Simulation summary

* CaKNbO₆W (#216), under 2.5 GPa: PET-OMAD-S (machine-learned potential) cell volume per atom 12.2 Å³ per atom
* Ga₇P₄Sb₃ (#8), Cm-ordered, unlike-pair fraction 57%: PBE cell volume per atom 24.4 Å³ per atom
* Mo₂NbTaW₂ (#38), -1.6% equibiaxial strain in (100): PBEsol cell volume per atom 15.8 Å³ per atom
* monoclinic indium monoselenide (#12): LDA K0 34 GPa [expt.: bulk modulus 44 GPa (equation-of-state fit)]
* Nb3Hf2C2N3 (Imm2): LAK calculated electronic band gap 0.00 eV
* Mo₂S₇SeSn₂ (#6): LDA (remark: doubtful: it includes the strain energy of another functional's geometry) heat of formation -0.48 eV per atom
* GeIrRuSi (#99), +1% equibiaxial strain in (001): PBE DOS within ~0.2 eV of EF 0.580 states/eV per atom, average vF 4.140 10⁵ m/s, strain energy 2.967 meV atom⁻¹, average in-plane stress (tensile positive) 2.746 GPa
* AlInO₃ (#167): r²SCAN directional harmonic mean hole mass ⟨1/mh*⟩⁻¹ 5.990 m₀
* Li₂S₄SnSr (#121): PBEsol softest optical mode frequency at q = 0 (negative if unstable) 96.19 1/cm, mean electronic dielectric constant ε∞ 5.373, orientationally averaged refractive index in the long-wavelength limit 2.318, optical birefringence (extraordinary minus ordinary) -0.042
* GaAl2As2Bi (P3m1): PBEsol heat of formation -0.15 eV per atom
* AlB₄InMn₄ (#65), under +0.75% shear between [001] and [100]: PET-OMat-S (machine-learned potential) strain energy 0.226 meV atom⁻¹, τ_shear 1.000 GPa
* Ag (silver) (#12): LDA DOS within ~0.2 eV of EF 0.254 states/eV per atom, average vF 14.45 10⁵ m/s
* HgMg₆Sn (#123): LDA (remark: doubtful: it includes the strain energy of another functional's geometry) heat of formation -0.17 eV per atom
* ScCu2 (I4/mmm), at 10 GPa: PET-OMAD-S (machine-learned potential) (remark: without LO-TO splitting) highest-frequency Γ mode without LO–TO splitting 299 1/cm
* GeS₄Sb₂ (#160), +1.5% biaxial strain in (0001), no Poisson relaxation: r²SCAN calculated electronic band gap 0.20 eV
* CaIn₂O₈Si₂ (#165): MACE-MPA-0 (machine-learned potential) heat of formation -2.52 eV per atom
* Fe3CoPd2 (P3m1): PBEsol largest atomic spin magnetic moment 2.767 Bohr magnetons
* ZnP2O6 (Cc): PBEsol cell volume per atom 13.4 Å³ per atom [expt.: volume 13.17 Å³/atom (293 K, diffraction)]
* LaCuOSe (lanthanum copper oxyselenide) (#129): PBE calculated Eg (direct) 1.482 eV [expt.: band gap 2.8 eV (powder, diffuse reflectance absorption edge)]
* CuTa₂ (#123): PBE DOS within ~0.2 eV of EF 0.634 states/eV per atom, average vF 4.451 10⁵ m/s
* SbVSe4, sheet: PBE net magnetic moment μ 0.12 μB per atom
* CuMgO₂ (#99), under 8 GPa: rev-vdW-DF2 cell volume per atom 10.7 Å³ per atom
* HfMoNi (#74): PBEsol heat of formation -0.21 eV per atom
* Cd₂MgS₄Zn (#6): PET-OMat-S (machine-learned potential) cell volume per atom 23.9 Å³ per atom